Simulation summary

r²SCAN+rVV10 predicts that orthorhombic WHfMoReSe8 (No. 25) (remark: doubtful: it includes the strain energy of another functional's geometry) has a ΔH_mix relative to WMo2ReSe8 (Pmm2) and WHf2ReSe8 (Pmm2) of 40.39 meV per atom.
LDA gives a (010)-oriented orthorhombic ordered Si0.25Ge0.75 surface (No. 44) (13.1 Å film, hydrogen-capped) a conduction band minimum below the vacuum level of 4.0 eV.
PBE+D3(BJ) gives a neutral S vacancy defect (next to 2 Mo and 1 Ti) in orthorhombic TiMo2TaS8 (No. 25) (24-atom cell) an electronic density of states near the Fermi level (within about 0.4 eV) of 0.453 states/eV per atom.
In experiments on Sn (phase not stated), the mean surface energy is 0.68 J/m² (at melting point). LDA predicts that a (311)-oriented cubic tin surface (No. 225) (8.6 Å film) (remark: doubtful: the cells may differ in a second way, such as a distortion that only some of them made, so their differences needn't come from the stated change) has a surface energy per unit area of 0.5 J/m².
LDA gives a Te dopant on an As site in rhombohedral Ga2AsBi (No. 160) (1 in 13) an electronic density of states near the Fermi level (within about 0.4 eV) of 0.130 states/eV per atom.
SevenNet-l3i5 (machine-learned potential) predicts that a (001)-oriented arsenopyrite-type RuSbTe surface (No. 14) (9.1 Å film) has a surface energy per unit area of 0.7 J/m².
PBEsol predicts that the (10-10) surface of Sn2CGe (P63mc) (6.8 Å film) has a theoretical band gap of 0.0 eV.
PET-OMAD-S (machine-learned potential) gives orthorhombic ordered Hf0.25Zr0.75Se2 (No. 21) a formation energy per atom of -1.2 eV per atom.
PBEsol gives a 2D slab of tungsten disulfide a theoretical band gap of 1.9 eV.
PBEsol gives a (11-20)-oriented CuPt-ordered In0.5Ga0.5P surface (4.0 Å film) an E_vac − E_VBM of 5.5 eV.
Experiment gives Ag2O (Pn-3m) a = 4.72 Å (cuprite). PBE predicts that cubic silver(I) oxide (No. 224) has an a of 4.813 Å.
SevenNet-0 (machine-learned potential) predicts that a (100)-oriented tetragonal In2GaP3 surface (No. 119) (8.2 Å film) has a surface energy per unit area of 0.6 J/m².
In experiments on In0.5Ga0.5N (alloy, wurtzite, P63mc), the band gap is 1.75 eV (film, 295 K, optical absorption). PBE predicts that a (11-20)-oriented rhombohedral ordered In0.5Ga0.5N surface (No. 160) (10.2 Å film) has a theoretical min. direct gap of 0.659 eV.
PET-OMat-S (machine-learned potential) predicts that Ga10PN5As4 (Pm) has a cell volume per atom of 17 Å^3/atom.
PBE+D3(BJ) gives a neutral Mo vacancy defect in hexagonal ordered W0.5Mo0.5Se2 (No. 187) (under +0.75% of biaxial strain in the (0001) plane, 24-atom cell) a mean outward relaxation of the nearest neighbours around the defect of -0.061 Å and a maximum change in position of a host atom of 0.061 Å.
PBEsol+D3 gives the (10-10) surface of AuCuSb2 (P-3m1) (11.1 Å film) a workfunction of 4.3 eV.
PBEsol predicts that a Pb dopant on an In site in trigonal YScInN3 (No. 156) (1 in 4) has an energy of substitution of 2.3 eV.
PBE predicts that a (010)-oriented orthorhombic TiVSi2 surface (No. 65) (4.2 Å film) (remark: doubtful: it includes the strain energy of another functional's geometry) has a surface energy per unit area of 1.2 J/m².
PBE predicts that neutral antisite Nb on the Ta sublattice (3-fold site) in orthorhombic Ta2NbN3 (No. 26) (24-atom cell, from the pure elements) has a formation enthalpy of 0.0 eV.
PET-OMat-S (machine-learned potential) gives monoclinic ordered Zn0.8Cd0.2S0.6Se0.4 (No. 8) a formation energy per atom of -0.7 eV per atom.
PBE gives a Se dopant on a P site in tetragonal tungsten phosphide (No. 109) (1 in 18) (remark: doubtful: it includes the strain energy of another functional's geometry) an energy of substitution of 2.1 eV.
PBEsol gives a (100)-oriented tetragonal Ga2AlPAs2 surface (No. 119) (7.9 Å film) an E_vac − E_VBM of 5.2 eV.
HSE06@PBE predicts that a 2D slab of ZnSnI2Br4 has an E_vac − E_VBM of 7.3 eV.
PBE predicts that monoclinic ordered Sn0.5Si0.5O2 (No. 5) (remark: doubtful) has a directional harmonic mean hole mass ⟨1/m_h*⟩⁻¹ of 2.287 mₑ.
PBEsol gives a neutral Se vacancy defect in tetragonal hafnium silicon selenide (No. 129) (under -1% of biaxial strain in the (001) plane, 24-atom cell) a mean outward relaxation of the nearest neighbours around the defect of -0.027 Å and a maximum change in position of a host atom of 0.055 Å.
When Se (P3221) is measured, the band gap is 1.74 eV (hexagonal, 300 K). LAK predicts that trigonal selenium has a theoretical max. energy gap near E_F of 1.314 eV and a theoretical energy gap between occupied and unoccupied states of 1.314 eV.
LDA predicts that the (11-20) surface of InGaNAs (R3m) (5.6 Å film) has a surface energy per unit area of 0.9 J/m².
PBE gives monoclinic Au2InSb (No. 11) an a of 5.685 Å, a unit cell dimension b of 5.734 Å, a cell length c of 5.756 Å, a crystal density of 11.34 g cm⁻³, an average nearest-neighbor distance of 2.851 Å and a conventional-cell β of 100.3 °.
PET-OMat-S (machine-learned potential) predicts that Fe2Co3Ni3 (P-4m2) has a Hill-averaged shear modulus G_H of 87.06 GPa, a Young's modulus (Voigt–Reuss–Hill average) of 224.1 GPa, a C11 of 235.6 GPa, a C12 of 135.6 GPa, a C13 of 149.3 GPa and a C33 of 237.7 GPa.
r2SCAN predicts that a Sr dopant on a Lu site in hexagonal LuH3O3 (No. 173) (1 in 4) has a net μ_spin per cell of 0.958 μB and a maximum atom-resolved spin moment of 0.082 μB.
PBEsol gives Rb2Mg2Br3I3 (P-6m2) a cell volume per atom of 36 Å^3/atom.
HSE06 gives the (11-20) surface of Cd2HgSeTe2 (P3m1) (6.7 Å film) an E_vac − E_VBM of 5.7 eV.